Calculated properties

[r2SCAN+rVV10] SnZrSe4 [C2/m]: cell volume per atom = 26.2 Å³ per atom
[LAK] PtIr2 [Immm]: DOS within ~0.2 eV of E_F = 1.196 states/eV per atom, mean magnitude of the group velocity on the Fermi surface = 4.628 10⁵ m/s
[r²SCAN] Ti3Co2Cu [P4/mmm], +1.5% biaxial strain in the (001) plane: magnetic moment per atom = 0.17 Bohr magnetons per atom
[HSE12s] Co2TiSi2 [I4/mmm]: lowest ω_opt(Γ) (< 0 if imaginary) = 171.0 cm^-1
[HSE06] SnInCu [P42/mmc], in the unit cell of AuInSn: DOS within ~0.2 eV of E_F = 0.413 states/eV per atom
[r²SCAN] Zr2CSb [P63/mmc] (remark: without LO-TO splitting): maximum zone-center phonon frequency (no LO-TO splitting) = 527 cm^-1
[r²SCAN] Ag2Ti [P4/nmm]: cell volume per atom = 17.2 Å³ per atom
[GFN1-xTB (tight binding)] Nb2S [P4/nmm], uniaxial strain ε = +2% along [110] (remark: doubtful: it relaxed to a cell whose proportions differ from the given one's by over 8%): lowest ω_opt(Γ) (< 0 if imaginary) = 11.20 cm^-1
[r2SCAN+D4] α-LiAlO2 [R-3m]: E_f = -3.08 eV per atom [measured: LiAlO2 (phase not stated): formation enthalpy -284.5 kcal/mol]
[r²SCAN] AuSrSi [I-4m2]: electrical resistivity at 300 K = 103.9 μΩ-cm
[LDA] Co2CaSi2 [I4/mmm], in the unit cell of CaAg2Si2: magnetic moment per atom = 0.14 Bohr magnetons per atom
[TASK] Cu2Au2Ba3As4 [P-3m1]: calculated band gap E_g = 0.00 eV
[PET-OMAD-S (machine-learned potential)] Os [P63/mmc]: bulk modulus B_0 = 384 GPa [measured: bulk modulus 373 GPa (hcp)]
[r²SCAN] ZrIrRhIn [I-4m2]: basal-plane resistivity scaling figure of merit (ρ_0λ) = 110.9 10⁻¹⁶ Ω m², ρ_0 × λ (∥ c) = 6.285 10⁻¹⁶ Ω m²
[r²SCAN] MgMn3SeSTe2 [Pm], on the lattice of MgCd3SeSTe2 (remark: without LO-TO splitting): maximum zone-center phonon frequency (no LO-TO splitting) = 258 cm^-1
[HSE06] Cs2H2FBr3 [Fmm2]: lowest ω_opt(Γ) (< 0 if imaginary) = -30.38 cm^-1
[vdW-DF3-opt1] AgCuNb4 [P4mm]: DOS within ~0.4 eV of E_F = 0.826 states/eV per atom
[r²SCAN] Ca2Ni3Au [R-3m] (remark: without LO-TO splitting): maximum zone-center phonon frequency (no LO-TO splitting) = 234 cm^-1
[GGA-PBEsol] Pd3WTi4 [P4/mmm]: DOS within ~0.2 eV of E_F = 1.197 states/eV per atom, shear modulus (VRH average) = 42.35 GPa, VRH Young's modulus = 117.8 GPa, elastic tensor component C11 = 215.7 GPa, elastic tensor component C12 = 177.3 GPa, elastic tensor component C13 = 150.4 GPa
[r2SCAN+rVV10] ZrW2S5Se [Cm], at 4.5 GPa: cell volume per atom = 18.6 Å³ per atom
[HSE06] ScCN2F [Cmcm]: calculated minimum vertical band gap = 3.162 eV
[r²SCAN] PbCsBr3 [I4/mcm], (110) plane strained biaxially by -0.8%: cell volume per atom = 40.3 Å³ per atom [measured: unstrained PbCsBr3 (Pnma): volume 39.66 Å³/atom (293 K, diffraction)]
[HSE06] BaNbP2O8 [C2/m], +2.25% uniaxial strain along [100]: cell volume per atom = 15.0 Å³ per atom
[rev-vdW-DF2] In5AsSb4 [I-4m2] (remark: doubtful: it includes the strain energy of another functional's geometry): E_f = -0.08 eV per atom